PBEsol gives Sm3MgC (space group Pm-3m) a PBEsol Eg of the non-f bands at the Hubbard-I valence of 0.0 eV.
PBE predicts that Cs2NiO2 (space group I4/mmm) has a V/N of 27.5 Å3/atom.
r2SCAN+U+rVV10 predicts that KCr(C2O4)2·2H2O (space group C2/m) has a formation energy per atom of -1.43 eV atom⁻¹.
r2SCAN gives Suzuki-type Li6FeCl8 a maximum local magnetic moment of 3.54 μ_B and a μ0M of 0.00 T.
r2SCAN+U+rVV10 predicts that CaMn4O8 (space group P-1) has a net magnetic moment μ of 0.00 μ_B/atom.
r2SCAN predicts that Na2HgCl4 (space group Pbam) has a calculated E_gap of 2.79 eV.
r2SCAN+rVV10 predicts that ReO3Cl (space group C2/m) (no spin) has a V/N of 16.6 Å3/atom.
r2SCAN gives LiBaMg3 (space group C2) a V/N of 29.9 Å3/atom.
PBEsol predicts that TiMo2C2 (space group R-3m) has a V/N of 11.2 Å3/atom.
r2SCAN gives Cs2RuAsH6 (space group P-3m1) a QTAIM atomic charge q(H) of -0.16 e.
PBE predicts that cubic KTO has a V/N of 13.0 Å3/atom. Experimentally, it has a volume of 12.69 Å³/atom (298 K, diffraction).
r2SCAN predicts that hexagonal YAlO3 (space group P63/mmc) has a V/N of 11.8 Å3/atom. When it is measured, the volume is 12.34 Å³/atom (diffraction).
r2SCAN gives KB2PO6 (space group P1) a formation energy per atom of -2.48 eV atom⁻¹.
r2SCAN predicts that Na2ZnTiO4 (space group P1) has an ε∞ (r2SCAN) of 3.08.
PBE gives B33 HfPt (space group Cmcm) a net magnetic moment μ of 0.00 μ_B/atom.
PBE gives EuPt4B (space group P6/mmm) a mass density of 15.54 g/cm3, a formation energy ΔEcp relative to the most competing phases of -43 meV atom⁻¹, an E_coh of 5.76 eV atom⁻¹ and a N(EF) of 1.21 per eV per atom.
r2SCAN+rVV10 gives Li4AgI5 (space group R3m) a formation energy per atom of -1.12 eV atom⁻¹.
derived from VASP (BEEF-vdW) and from the RPA on formation and cohesion (on PBEsol's orbitals) gives B1 lanthanum nitride a formation energy difference (RPA − DFT) of -0.06 eV atom⁻¹.
PBE predicts that Ta7CoGe2 (space group Cmc21) has a mass density of 14.21 g/cm3, a formation energy ΔEcp relative to the most competing phases of 140 meV atom⁻¹, an E_coh of 7.09 eV atom⁻¹ and a N(EF) of 0.78 per eV per atom.
r2SCAN+D4 gives NH4PCl4 (space group P-1) a formation energy per atom of -0.72 eV atom⁻¹.
r2SCAN predicts that Ni2Au7P (space group P6_3/mmc) has a mass density of 15.92 g/cm3, a formation energy ΔEcp relative to the most competing phases of 40 meV atom⁻¹, an E_coh of 3.77 eV atom⁻¹ and a N(EF) of 0.33 per eV per atom.
PBE gives KTlTe2 (space group I4/mcm) a net magnetic moment μ of 0.00 μ_B/atom.
r2SCAN predicts that CoSn-type tantalum mononitride has a V/N of 11.5 Å3/atom. Experiment gives it a volume of 11.28 Å³/atom (diffraction).
r2SCAN+rVV10 predicts that K4ZnSb2 (space group R-3m) has a net magnetic moment μ of 0.00 μ_B/atom.